| compound | symmetry | functional | remark | result | measured |
|---|---|---|---|---|---|
| WCrCoCaSe₆ | P1, triclinic | DFT-r2SCAN | the magnetic order is undecided | maximum local moment m_max 2.97 μB; magnetization 0.07 T; magnitude of the spin polarization at the Fermi level 40 %; magnetic energy difference ΔE = E_other − EFM (lowest-energy other order) -13 meV per magnetic atom | - |
| NbScF₇ | Imm2, orthorhombic | r2SCAN+rVV10 | - | maximum local moment m_max 0.50 μB; magnetization 0.00 T; magnetic energy difference ΔE = E_other − EFM (lowest-energy other order) -6 meV per magnetic atom | - |
| Mn₂SrGe | P4/nmm, tetragonal | DFT-r2SCAN | - | maximum local moment m_max 4.03 μB; magnetization 0.06 T; magnitude of the spin polarization at the Fermi level 0.00 %; magnetic energy difference ΔE = E_other − EFM (lowest-energy other order) -254 meV per magnetic atom | - |
| Os₇Hg₆LiO₂₄ | P-1, triclinic | r2SCAN+rVV10 | the magnetic order is undecided | maximum local moment m_max 1.16 μB; magnetization 0.03 T; magnitude of the spin polarization at the Fermi level 0.00 % | - |
| MoIrO₆ | P2₁/c, monoclinic | DFT-r2SCAN | - | maximum local moment m_max 0.56 μB; magnetization 0.00 T; magnitude of the spin polarization at the Fermi level 0.00 %; magnetic energy difference ΔE = E_other − EFM (lowest-energy other order) -61 meV per magnetic atom | - |
| Cr₂GaNaO₄ | P2₁/m, monoclinic | r2SCAN+U | - | maximum local moment m_max 2.45 μB; magnetization 0.00 T; magnetic energy difference ΔE = E_other − EFM (lowest-energy other order) -17 meV per magnetic atom | - |
| CaMn2Co5 | P4/nmm | DFT-r2SCAN | the magnetic order is undecided | maximum local moment m_max 3.24 μB; magnetization 1.38 T; magnitude of the spin polarization at the Fermi level 25 %; magnetic energy difference ΔE = E_other − EFM (lowest-energy other order) 1 meV per magnetic atom | - |
| MnCo2Ga3 | P4/mmm | DFT-r2SCAN | - | maximum local moment m_max 3.33 μB; magnetization 0.00 T; magnitude of the spin polarization at the Fermi level 0.00 %; magnetic energy difference ΔE = E_other − EFM (lowest-energy other order) -9 meV per magnetic atom | - |
| MnNiO₃ | P-1, triclinic | DFT-r2SCAN | - | maximum local moment m_max 2.45 μB; magnetization 0.24 T; magnetic energy difference ΔE = E_other − EFM (lowest-energy other order) -95 meV per magnetic atom | MnNiO3 (R-3): ordered moment 2.2 μB (for Mn, neutron diffraction); MnNiO3 (ilmenite, R-3): saturation magnetisation 0.126 T (298 K) |
| PbNi₂Gd₃ | Pmmn, orthorhombic | DFT-r2SCAN | the magnetic order is undecided | maximum local moment m_max 7.31 μB; magnetization 0.00 T; magnitude of the spin polarization at the Fermi level 0.00 %; magnetic energy difference ΔE = E_other − EFM (lowest-energy other order) -4 meV per magnetic atom | - |
| KBaFe3CoAs4 | Ccc2 | DFT-r2SCAN | - | maximum local moment m_max 2.86 μB; magnetization 0.00 T; magnitude of the spin polarization at the Fermi level 0.00 % | - |
| 2H-CuFeO2 | P63/mmc | r2SCAN+U | - | maximum local moment m_max 4.00 μB; magnetization 0.00 T; magnetic energy difference ΔE = E_other − EFM (lowest-energy other order) -12 meV per magnetic atom | CuFeO2 (delafossite, rhombohedral, R-3m): saturation moment per atom 1.25 μB (powder, in a saturating field, 8 K, pulsed-field magnetization); CuFeO2 (R-3m): ordered moment 4.4 μB (for Fe, by neutron diffraction) |